DFT results

We ran LDA on a wurtzite gallium mononitride(10-10) slab (13.8 Å slab) and found that its EA is 4.41 eV. As measured, it has an electron affinity of 4.06 eV ((10-10) face, scanning tunnelling spectroscopy in vacuum).